Simulation summary

| Formula | Space group | Functional | Result | experiment |
|---|---|---|---|---|
| hexagonal YAl4B | P6/mmm | PBE | volumetric mass density 3.47 g/cm^3; E_hull (compound itself excluded from the hull) 196 meV/atom; E_coh 4.18 eV per atom; electronic density of states at the Fermi level N(EF) 0.38 per eV per atom | - |
| tetragonal LaAg2GaS4 | I-42m | HSE06 | computed Eg 1.15 eV | - |
| tetragonal Ba2As | I4/mmm | r2SCAN+rVV10 | mean atomic volume 37.1 Å³/atom | volume = 38.07 Å³/atom (diffraction) |
| tetragonal LiTbCr2O8 | P-4n2 | r2SCAN | high-frequency dielectric constant 3.38; lowest optical phonon frequency at Γ 74 cm⁻¹; highest zone-centre phonon wavenumber with the longitudinal-optical (LO) correction 1033 cm⁻¹; average frequency of the IR-active modes 159 cm⁻¹ | - |